First-principles data

According to r²SCAN, BaWO4 (space group P6222) has a V/N of 23 Å3/atom.
According to r²SCAN, Ta3TiSe2 (space group P4mm, #99) has a V/N of 19 Å3/atom.
At the r²SCAN level, Ga4Ir5Li9 (space group P-3m1, #164) shows a V/N of 13 Å3/atom.
At the r2SCAN+rVV10 level, EuPbBi2 (space group P4/mmm) shows a V/N of 30 Å3/atom.
At the r²SCAN level, In3Au2Sb (space group Cmmm, #65) shows a V/N of 24 Å3/atom.
At the r2SCAN+rVV10 level, Ti2CCl2 (space group P-3m1) shows a V/N of 15 Å3/atom.
According to r2SCAN+U, MnKF2 (space group Pmmm, #47) has a V/N of 17 Å3/atom.
Experiment gives MoCaBa2O6 (Fm-3m) a volume of 14.71 Å³/atom (diffraction). At the r²SCAN level, MoCaBa2O6 (space group I4/m, #87) shows a V/N of 15 Å3/atom.